Simulation summary

## B₂PAs [P3m1, #156], +2.4% biaxial strain in the (0001) plane
PET-OMat-S (machine-learned potential) results
mean atomic volume: 13.5 Å³ per atom

## AsSe [P2₁/c, #14]
MACE-MPA-0+D3(BJ) (machine-learned potential) results
mean atomic volume: 27.1 Å³ per atom
experiment: volume = 26.63 Å³/atom (diffraction)

## BaGe₂ [P6/mmm, #191]
SOGGA11 results
mean atomic volume: 29.4 Å³ per atom
experiment: BaGe2 (I41/amd): volume = 27.93 Å³/atom (diffraction)

## Ba₄TiRu₃O₁₂ [R3̄m, #166], at 2.5 GPa
r2SCAN meta-GGA results
mean atomic volume: 13.3 Å³ per atom

## PdAuAl₂ [Fm3̄m, #225]
EAM (force field) results
mean atomic volume: 16.8 Å³ per atom

## SrCuSe₂ [Cmcm, #63]
SevenNet-l3i5 (machine-learned potential) results
mean atomic volume: 26.8 Å³ per atom

## Sc₂AlSi₂ [Immm, #71]
DFT (PBEsol) results
mean atomic volume: 17.2 Å³ per atom

## RhNi₂Cu₂Al₅ [P4mm, #99]
vdW-DF-cx results
mean atomic volume: 12.6 Å³ per atom

## TiFe₅ [F4̄3m, #216]
SevenNet-l3i5 (machine-learned potential) results
mean atomic volume: 12.3 Å³ per atom

## HfV₂WO₁₀ [P4, #75], at 2.5 GPa
DFT (PBEsol) results
mean atomic volume: 12.7 Å³ per atom

## Hf₂OF₅ [Immm, #71]
r2SCAN meta-GGA results
mean atomic volume: 16.9 Å³ per atom

## V3Co [Pm-3n]
PET-OMat-S (machine-learned potential) results
mean atomic volume: 12.5 Å³ per atom

## CuPdSn₂S₆ [Cm, #8]
rev-vdW-DF2 results
mean atomic volume: 23.0 Å³ per atom

## W5SiN6 [P3m1]
DFT (PBEsol) results
mean atomic volume: 11.1 Å³ per atom

## V₂SiGe [Pmmm, #47]
DFT (PBEsol) results
mean atomic volume: 13.3 Å³ per atom

## C₄H₅BrN₂O [P1̄, #2]
HSE06+D3(BJ) results
mean atomic volume: 11.2 Å³ per atom
experiment: volume = 11.53 Å³/atom (293 K, diffraction)